In3Ga5As8 in R3m, R3m order with 38% unlike pairs / mBEEF / theoretical band gap E<sub>g</sub> 0.16 eV
ZnCu<sub>2</sub>SiS<sub>4</sub> in Pc, No. 7, -1.5% uniaxial strain along [100] / vdW-DF-cx / theoretical band gap E<sub>g</sub> 2.05 eV; vs lab value: unstrained ZnCu2SiS4 (α): band gap 3.0 eV (approximate value)
Sn<sub>3</sub>O<sub>4</sub> in P2<sub>1</sub>/c, No. 14 / HSE06 / theoretical band gap E<sub>g</sub> 2.46 eV; vs lab value: Sn3O4 (P21/c): band gap 2.46 eV (powder, nanostructure, UV-vis diffuse reflectance)
Al<sub>2</sub>In<sub>3</sub>P<sub>3</sub>As<sub>2</sub> in R3m, No. 160 / HSE06 / theoretical band gap E<sub>g</sub> 1.46 eV
Cs<sub>2</sub>SiAsP in Ima2, No. 46 / mTASK / theoretical band gap E<sub>g</sub> 2.78 eV
C<sub>3</sub>H<sub>5</sub>NS<sub>2</sub> in P-1, No. 2, at 3 GPa / PBE0 / theoretical band gap E<sub>g</sub> 4.35 eV
La4IrRh3Au2 in Cm, +2.25% uniaxial strain along [100], other dimensions held / HSE06 / theoretical band gap E<sub>g</sub> 0.00 eV
GaCo<sub>2</sub>V in Pm-3m, No. 221 / r²SCAN / theoretical band gap E<sub>g</sub> 0.00 eV
Ti<sub>2</sub>W<sub>3</sub>Si<sub>2</sub>C<sub>7</sub> in R3m, No. 160, at 3 GPa / r²SCAN / theoretical band gap E<sub>g</sub> 0.00 eV
SO<sub>2</sub> in Aea2, No. 41 / vdW-DF3-opt2 / theoretical band gap E<sub>g</sub> 2.47 eV
P<sub>8</sub>SeS<sub>5</sub> in C2/m, No. 12 / vdW-DF-C09 / theoretical band gap E<sub>g</sub> 0.00 eV
Ni<sub>2</sub>Co<sub>2</sub>IrSi<sub>10</sub> in R3m, No. 160 / LDA / theoretical band gap E<sub>g</sub> 0.00 eV
AgPt<sub>2</sub>Sc in P4/mmm, No. 123 / WC / theoretical band gap E<sub>g</sub> 0.00 eV
CuCs<sub>2</sub>BrCl<sub>6</sub> in I4/mmm, No. 139 / HSE06 / theoretical band gap E<sub>g</sub> 1.54 eV
NbW2Co4 in I4mm / MS-PBEl / theoretical band gap E<sub>g</sub> 0.00 eV
Ga<sub>3</sub>Cu<sub>3</sub>Ag in I4mm, No. 107, on the lattice of AgCu3Al3 / PBEsol / theoretical band gap E<sub>g</sub> 0.00 eV
C<sub>7</sub>H<sub>6</sub>ClNO<sub>2</sub> in P-1, No. 2 / DD-r2SCANH / theoretical band gap E<sub>g</sub> 6.45 eV
C<sub>16</sub>H<sub>4</sub>F<sub>10</sub>N<sub>4</sub> in P-1, No. 2 / DSH (remark: doubtful: the step to a band edge, which was taken from another method's bands, may not hold here) / theoretical band gap E<sub>g</sub> 4.93 eV
ScY<sub>3</sub>O<sub>6</sub> in R3, No. 146 / r2SCAN+D3(BJ)-ATM / theoretical band gap E<sub>g</sub> 5.16 eV
CaSrB<sub>4</sub>C<sub>4</sub> in P4/mcc, No. 124 / HSE12 / theoretical band gap E<sub>g</sub> 1.16 eV
ZrMnSc<sub>2</sub>O<sub>6</sub> in R3, No. 146, on the lattice of Sc2MnTiO6 / HSE06 / theoretical band gap E<sub>g</sub> 3.97 eV
CrNb<sub>3</sub>C<sub>2</sub>N<sub>2</sub> in P3m1, No. 156, spins alternating (10-10) planes / HSE06 / theoretical band gap E<sub>g</sub> 0.00 eV
monoclinic Cr<sub>3</sub>Te<sub>4</sub> / PBEsol / theoretical band gap E<sub>g</sub> 0.00 eV
langasite Ba<sub>3</sub>Fe<sub>3</sub>Si<sub>2</sub>TaO<sub>14</sub>, spins up-up-down / HSE06 / theoretical band gap E<sub>g</sub> 4.07 eV
CaPbCl4 in C2/m / r2SCAN-L / theoretical band gap E<sub>g</sub> 3.87 eV
Ta2W3Mo4 in P-3m1 / HISS / theoretical band gap E<sub>g</sub> 0.00 eV
Mg<sub>4</sub>PbSSe<sub>4</sub> in R3m, No. 160, on the lattice of PbCd4SSe4 / HSE06 / theoretical band gap E<sub>g</sub> 1.99 eV
ZrSi<sub>2</sub> in P6<sub>4</sub>22, No. 181, on the lattice of TaSi2 / HSE06 / theoretical band gap E<sub>g</sub> 0.00 eV; vs lab value: unstrained ZrSi2 (phase not stated): band gap 0 eV (metallic, no gap)
TaPb<sub>2</sub>FeO<sub>6</sub> in I4/m, No. 87 / PBE0-1/3 (remark: not the ground state) / theoretical band gap E<sub>g</sub> 4.26 eV
Zr<sub>2</sub>VTaSe<sub>8</sub> in P-1, No. 2 / HSE06 (remark: doubtful) / theoretical band gap E<sub>g</sub> 0.30 eV
BeHg<sub>3</sub>S<sub>4</sub> in Amm2, No. 38 / r²SCAN / theoretical band gap E<sub>g</sub> 0.52 eV
β-cristobalite SiO<sub>2</sub> in I-42d, No. 122, +6.75% shear strain between [100] and [001] / HSE06 / theoretical band gap E<sub>g</sub> 7.40 eV; vs lab value: unstrained SiO2 (amorphous, fused silica): band gap 9.0 eV (298 K)